Compound; Symmetry; System; Functional; Result; experimental value
B2 ruthenium aluminide; Pm-3m; at 10 GPa; PBEsol; "mean density of states in a window of roughly ±0.2 eV centred on EF 0.733 states/eV per atom; average Fermi velocity 5.953 10⁵ m/s; isotropically averaged Drude plasma energy 8.147 eV; orientationally averaged ρλ figure of merit 5.378 10⁻¹⁶ Ω m²"; -
NbIr3; Pm-3m; -; LDA+SOC; "mean density of states in a window of roughly ±0.2 eV centred on EF 0.414 states/eV per atom; average Fermi velocity 5.795 10⁵ m/s"; -
Zr2CP; P-3m1; -; r²SCAN; "mean density of states in a window of roughly ±0.2 eV centred on EF 0.543 states/eV per atom; average Fermi velocity 3.278 10⁵ m/s; modulus of rigidity (Hill average) 74.19 GPa; aggregate Young's modulus Y (VRH) 194.5 GPa; stiffness matrix element C11 300.6 GPa; stiffness matrix element C12 106.3 GPa"; -
RuMoN; I-4m2; -; PBE; mean density of states in a window of roughly ±0.2 eV centred on EF 0.791 states/eV per atom; -
NiAgAl; I4mm; on the lattice of NiCuAl; PW91; "mean density of states in a window of roughly ±0.2 eV centred on EF 0.379 states/eV per atom; average Fermi velocity 7.795 10⁵ m/s"; -
AlB2-type titanium diboride; P6/mmm; -1.2% uniaxial strain along [1-100]; r²SCAN; "mean density of states in a window of roughly ±0.2 eV centred on EF 0.124 states/eV per atom; isotropically averaged Drude plasma energy 3.759 eV; orientationally averaged ρλ figure of merit 22.94 10⁻¹⁶ Ω m²; E_strain 2.573 meV per atom; uniaxial stress σ (positive in tension) -8.108 GPa"; -
HfZrTi2N4; I-4m2; -; PBEsol; "mean density of states in a window of roughly ±0.2 eV centred on EF 0.385 states/eV per atom; modulus of rigidity (Hill average) 173.0 GPa; aggregate Young's modulus Y (VRH) 430.4 GPa; stiffness matrix element C11 601.3 GPa; stiffness matrix element C12 121.8 GPa; stiffness matrix element C13 120.4 GPa"; -
hcp cadmium; -; -; PBEsol+D3(BJ); "mean density of states in a window of roughly ±0.2 eV centred on EF 0.214 states/eV per atom; average Fermi velocity 14.17 10⁵ m/s"; -
Ta2Mo3; R-3m; -; PBEsol; "mean density of states in a window of roughly ±0.2 eV centred on EF 0.481 states/eV per atom; modulus of rigidity (Hill average) 104.2 GPa; aggregate Young's modulus Y (VRH) 274.9 GPa; stiffness matrix element C11 390.8 GPa; stiffness matrix element C12 177.0 GPa; stiffness matrix element C13 198.9 GPa"; -
Ti; P6/mmm; -; r²SCAN; "mean density of states in a window of roughly ±0.2 eV centred on EF 0.804 states/eV per atom; average Fermi velocity 2.256 10⁵ m/s; modulus of rigidity (Hill average) 70.49 GPa; aggregate Young's modulus Y (VRH) 176.5 GPa; stiffness matrix element C11 210.4 GPa; stiffness matrix element C12 84.88 GPa"; shear modulus 60 GPa (polycrystal, resonant ultrasound), Young's modulus 152 GPa (polycrystal, resonant ultrasound), C11 178.9 GPa (300 K, measured polycrystal stiffness), C12 90.2 GPa (300 K, measured polycrystal stiffness)
TiTaSi2; P4/mmm; -; PBE; "mean density of states in a window of roughly ±0.2 eV centred on EF 0.575 states/eV per atom; average Fermi velocity 4.197 10⁵ m/s"; -
AlB2-type vanadium diboride; -; -; LDA; "mean density of states in a window of roughly ±0.2 eV centred on EF 0.394 states/eV per atom; average Fermi velocity 5.019 10⁵ m/s"; -